## RhCuAl2 in P4/mmm
GGA-PBEsol results
atomic volume: 13.2 Å3/atom

## hexagonal ZnO (zinc monoxide) in P6_3/mmc, No. 194
DFT-LDA results
atomic volume: 13.0 Å3/atom
measured: ZnO (P63mc): volume 11.90 Å³/atom (293 K, diffraction)

## Zr3STe5 in P3m1, -3% biaxial strain in the (0001) plane
PBE+D3(BJ) results
atomic volume: 26.2 Å3/atom

## Co2GeSi in P21, -1% uniaxial strain along [100]
CHGNet 0.3.0+D3(BJ) (machine-learned potential) results
atomic volume: 11.2 Å3/atom

## hexagonal ordered WSe1.5Te0.5 in P-6m2, No. 187, P3m1 order with 15% unlike pairs
PBE+D3(BJ) results
atomic volume: 20.9 Å3/atom

## zinc-blende CdTe in F-43m
BLYP results
atomic volume: 38.9 Å3/atom
measured: volume 34.01 Å³/atom (diffraction)

## TiTaSi4 in Amm2
SevenNet-0 (machine-learned potential) results
atomic volume: 14.8 Å3/atom

## trigonal PbGe2SnTe5 in P3m1, No. 156, P3m1 order with 10% unlike pairs
rev-vdW-DF2 results
atomic volume: 30.2 Å3/atom